First-principles data

half-Heusler TiNiSn by PBEsol => atomic volume 16.8 Å^3/atom [observed: volume = 17.47 Å³/atom (diffraction)]
Co6Al (R-3), at 3 GPa by SevenNet-l3i5 (machine-learned potential) => atomic volume 11.2 Å^3/atom
PdGa2F8 (C2/m) by rev-vdW-DF2 => atomic volume 12.1 Å^3/atom
ZrSnS2Se2 (Cm) by PBEsol => atomic volume 24.5 Å^3/atom
In4SiC4 (P63mc) by PBEsol => atomic volume 15.4 Å^3/atom
NiRu3Co2 (Amm2) by r2SCAN => atomic volume 12.3 Å^3/atom
L10 VIr by HSE06 => atomic volume 13.4 Å^3/atom [observed: volume = 14.00 Å³/atom (diffraction)]
Ni3Co (P63/mmc), +1.2% biaxial strain in the (0001) plane by PBEsol => atomic volume 10.6 Å^3/atom